- Ca2AsCl in No. 156, -1.5% biaxial strain in the (0001) plane: DFT (PBEsol) energy relative to the unstrained cell 3.018 meV/atom, mean in-plane stress, positive in tension -1.049 GPa
- Ag2Co2AlGaO6 in Pmm2: r2SCAN meta-GGA (remark: not the ground state) density of states within about 0.4 eV of the Fermi level 0.062 states/eV per atom, spin polarisation near the Fermi level -62.91 %, largest spin moment on one atom 2.466 μB
- ZrSn3O8 in No. 3: DFT (PBEsol) density 6.595 g/cm³, mean distance to the nearest neighbour 2.041 Å, lattice constant a 4.846 Å, lattice constant b 5.717 Å, lattice constant c 5.230 Å, β of the conventional cell 91.24 °
- ordered Hf0.5Zr0.5O2 in No. 4, -3.6% biaxial strain in the (001) plane, other dimensions held: DFT (PBEsol) (remark: doubtful) hole mass (harmonic mean over directions) 2.381 m_e, energy relative to the unstrained cell 54.71 meV/atom
- Hf3SnO8 in No. 215: mBJ computed band gap 5.66 eV
- ordered PbZr0.5Ti0.5O3 in No. 87, +1.5% biaxial strain in the (001) plane: DFT (PBEsol) (remark: doubtful) electron effective mass 0.78 electron masses
- InNa3Se2 in No. 47: WC formation energy -0.63 eV per atom
- In2PbP2 in No. 63, +0.8% uniaxial strain along [100]: DFT (PBEsol) (remark: doubtful: the k-mesh, or the interpolation on it, may be too coarse) density of states within about 0.2 eV of the Fermi level 0.307 states/eV per atom
- Ti4Ir7Co in No. 12: DFT (PBEsol) density 14.65 g/cm³, mean distance to the nearest neighbour 2.591 Å, lattice constant a 8.584 Å, lattice constant b 5.098 Å, lattice constant c 8.816 Å, β of the conventional cell 110.4 °
- Y2Se3 in No. 166: PBE+D3(BJ) lowest optical phonon at the zone centre (negative if imaginary) 56.31 cm⁻¹
- CoPd in No. 187: MACE-MPA-0 (machine-learned potential) lowest optical phonon at the zone centre (negative if imaginary) 125.1 cm⁻¹
- argutite (GeO2): GW (G0W0 from PBE) computed band gap 4.05 eV; vs experiment: band gap 4.68 eV (rutile, 10 K, optical absorption)
- PtSbSe3 in No. 12: rev-vdW-DF2 density of states within about 0.2 eV of the Fermi level 0.432 states/eV per atom
- PbSiGeC in No. 160: PET-OMAD-S (machine-learned potential) (remark: without LO-TO splitting) highest zone-center phonon 724 cm⁻¹
- AgCuS in No. 62: DFT (PBE) longest distance from Cu to its first shell of neighbours 2.335 Å
- ordered MnS0.5Se0.5 in No. 12, +1.6% uniaxial strain along [001]: HSE06 hybrid DFT largest spin moment on one atom 4.393 μB